Simulation summary

| crystal | symmetry | case | measured | method | remark | result |
|---|---|---|---|---|---|---|
| Ba2AsP7 | P1 | - | - | TM | - | calculated smallest direct gap 0.981 eV |
| InB₄NP₄ | R3m, #160 | - | - | r2SCANh | - | calculated smallest direct gap 1.553 eV |
| tetragonal NbKO₃ | - | uniaxially strained by -1.5% along [001] | - | LMBJ | - | calculated smallest direct gap 3.389 eV |
| BeCu2Cl4 | I-42m | - | - | MN12-L | - | calculated smallest direct gap 1.984 eV |
| bismuthinite (Bi2S3) | Pnma | -2.4% uniaxial strain along [001] | Bi2S3 (Pnma): smallest direct gap 1.7 eV (electrodeposited film) | DD-RSH-CAM+SOC | - | calculated smallest direct gap 1.375 eV |
| AlAgMg₂Se₄ | I4̄2m, #121 | biaxially strained by +2.4% in the (001) plane, cell otherwise fixed | - | HSE06 | - | calculated smallest direct gap 2.735 eV; strain energy 9.831 meV/atom; direction-averaged in-plane stress σ_ip (positive for tension) 2.458 GPa |
| In₃P₂As | C2/m, #12 | - | - | HSE12 | - | calculated smallest direct gap 1.456 eV |
| Ga5Sc3N8 | P3m1 | on the lattice of Ga5Al3N8 | - | GW (G₀W₀@r2SCAN) | - | calculated smallest direct gap 4.340 eV |
| BaK2HfSe3S | P1 | - | - | HSE06 | - | calculated smallest direct gap 3.834 eV |
| LuAcNa₂Se₄ | P2/m, #10 | - | - | DD-RSH-CAM | - | calculated smallest direct gap 3.416 eV |
| ordered Mg₀.₅Hg₀.₅S | C2/m, #12 | - | - | HSE06@PBE | - | calculated smallest direct gap 3.134 eV |
| SnCu₂Te₃ | Imm2, #44 | biaxially strained by +3% in the (010) plane, cell otherwise fixed | - | HSE06 | doubtful | calculated smallest direct gap 0.204 eV |
| GaN | R3m | - | GaN (wurtzite, P63mc): band gap 3.51 eV (2 K) | r2SCAN+D3(BJ) | - | calculated smallest direct gap 2.297 eV |
| BiBa₂I | R3̄m, #166 | - | - | LDA | - | calculated smallest direct gap 0.981 eV |
| half-Heusler SnPdHf | F4̄3m, #216 | ε_biax = +2.4% in the (111) plane | - | revM11 | - | calculated smallest direct gap 5.629 eV |
| Ba₃SiS₄O | R3m, #160 | using the Ba₃GeS₄O cell parameters | - | PBEsol+U | - | calculated smallest direct gap 2.819 eV |